Q: What does PBEsol give for a Si_Nb^{0} center in trigonal niobium disilicide (No. 153) (27-atom supercell)?
A: The density of states N(E) averaged over approximately EF ± 0.4 eV is 0.327 states/eV per atom.

Q: What does PBE give for trigonal Mn1 O6 Sn1 Sr2 (No. 164)?
A: The hole eff. mass (directional harmonic avg.) is 3.101 mₑ, the highest Γ-point phonon frequency of the simulation cell is 622.9 cm⁻¹, the largest single-site spin moment (m_max) is 2.730 Bohr magnetons, the Voigt–Reuss–Hill shear modulus is 23.09 GPa, the modulus of elasticity (Hill average) is 61.88 GPa and the single-crystal elastic constant C11 is 115.6 GPa.

In experiments on TiO2 (P42/mnm), the volume is 10.39 Å³/atom (diffraction).
Q: What does SevenNet-0 (machine-learned potential) give for hexagonal titanium(IV) oxide (No. 180)?
A: The mean atomic volume is 20.1 Å^3/atom.

Q: What does r2SCAN+D3(BJ)-ATM+SOC give for a V_Te^{0} center in trigonal ordered ZrS1.5Te0.5 (No. 156) (24-atom host supercell, chemical potentials taken from the elemental phases) (remark: doubtful: it includes the strain energy of another functional's geometry)?
A: The ΔEf is 1.14 eV.

Task: estimate the PBE result for orthorhombic ordered Hf0.5Zr0.5O2 (No. 59).
Answer: computed minimum vertical band gap 4.208 eV

Task: estimate the PET-OMat-S (machine-learned potential) result for orthorhombic ordered Sc0.6Ga0.4N (No. 71).
Answer: heat of formation -1.17 eV/atom

Q: What does PBE give for a Ta_Mo center in monoclinic molybdenum diarsenide (No. 12) (x_Ta = 25%)?
A: The density of states N(E) averaged over approximately EF ± 0.4 eV is 0.423 states/eV per atom.

Task: estimate the LAK result for rhombohedral ordered In0.75Ga0.25Sb (No. 160).
Answer: density of states N(E) averaged over approximately EF ± 0.4 eV 0.053 states/eV per atom

Q: What does PBEsol give for a neutral Ge-on-Si antisite (site 3 of 3) in Si5C3Ge2 (Cm) (30-atom cell, from the pure elements)?
A: The ΔEf is 0.69 eV.

Task: estimate the PBEsol0 result for an In_Si center in trigonal zinc silicon nitride (No. 156) (-0.75% biaxial strain in the (0001) plane (indexed on the ordered cell), 11.1% In doping) (remark: doubtful).
Answer: total spin magnetic moment of the cell 0.000 Bohr magnetons and largest single-site spin moment (m_max) 0.000 Bohr magnetons

Q: What does MACE-MPA-0 (machine-learned potential) give for tetragonal N5 Sc4 Y1 (No. 87)?
A: The Voigt–Reuss–Hill shear modulus is 147.1 GPa, the modulus of elasticity (Hill average) is 345.7 GPa, the single-crystal elastic constant C11 is 365.9 GPa, the single-crystal elastic constant C12 is 79.14 GPa, the single-crystal elastic constant C13 is 88.34 GPa and the single-crystal elastic constant C33 is 352.9 GPa.

Q: What does PBE give for the (001) surface of Ta2NbC3 (I4/mmm) (6.7 Å film)?
A: The specific surface energy is 1.51 J/m².

Task: estimate the PET-MAD-S 1.6 (machine-learned potential) result for a (010)-oriented monoclinic Ag2 Cu1 Sn1 surface (No. 11) (4.5-Å-thick slab).
Answer: specific surface energy 0.80 J/m²

Q: What does PBEsol give for a neutral Ti vacancy in Sc2AgTiN4 (P-6m2) (32-atom cell)?
A: The mean radial shift ⟨Δr⟩ of the defect's first neighbours (negative if inward) is 0.346 Å and the maximum host-atom displacement is 0.515 Å.

Q: What does PBEsol give for the (001) surface of rock-salt CaSe (Fm-3m) (5.9 Å film)?
A: The specific surface energy is 0.42 J/m².

Q: What does PET-OMat-S (machine-learned potential) give for Ti4CoAlN2 (P-6m2)?
A: The heat of formation is -1.09 eV/atom.